Computed values

At the PET-MAD-S 1.6+D3(BJ) (machine-learned potential) level, ordered Sn₀.₇₅Si₀.₂₅Se₂ (P-3m1) (ε_biax = -0.75% in the (0001) plane) shows a volume of 24.7 Å³ per atom.
At the PBEsol level, In2Cu (Fm-3m) shows a volume of 20.5 Å³ per atom.
According to PBEsol, Sn5Si7 (P3m1) has a volume of 25.6 Å³ per atom.
According to PBE, SiSe₂ (P6₃/mmc) has a volume of 51.1 Å³ per atom. Experiment gives SiSe2 (Ibam) a volume of 28.25 Å³/atom (diffraction).
According to MACE-MPA-0 (machine-learned potential), Pb₃Hf₂TiO₉ (P4/mmm) (P = 12 GPa) has a volume of 13.0 Å³ per atom.
At the Tersoff (force field) level, ordered Si₀.₅Ge₀.₅ (C2/c) (P = 0.5 GPa) shows a volume of 21.2 Å³ per atom.
According to PBE, MgAl2HfO6 (Pmma) (Pmma order with 33% unlike pairs) has a volume of 9.7 Å³ per atom.
At the LDA level, spinel CdGa₂O₄ (Fd-3m) shows a volume of 11.3 Å³ per atom.
At the MEAM (force field) level, Co₇Cu (C2/m) (-1% axial strain in the [001] direction) shows a volume of 11.2 Å³ per atom.
According to PBEsol, Mn₃ZnF₈ (P-42m) (+2.4% axial strain in the [001] direction) has a volume of 11.6 Å³ per atom.
According to MACE-MPA-0 (machine-learned potential), Ba2SrTi3O9 (Amm2) has a volume of 13.1 Å³ per atom.
According to vdW-DF-C09, NbWO₄ (I-4m2) has a volume of 11.1 Å³ per atom.
According to PBE, ordered Na₀.₅Li₀.₅Te (P6₃/mmc) (ε_biax = +0.75% in the (0001) plane) has a volume of 29.2 Å³ per atom.
According to rigid-ion Morse (force field), MnZrO₃ (R-3) (+1.6% axial strain in the [1-100] direction) has a volume of 12.8 Å³ per atom.
At the PBEsol level, Ni₂AgIn (P-6m2) shows a volume of 15.8 Å³ per atom.
At the r2SCAN+rVV10 level, Sc₂GeSiO₇ (Cm) (ε_biax = -1.6% in the (001) plane) shows a volume of 11.7 Å³ per atom.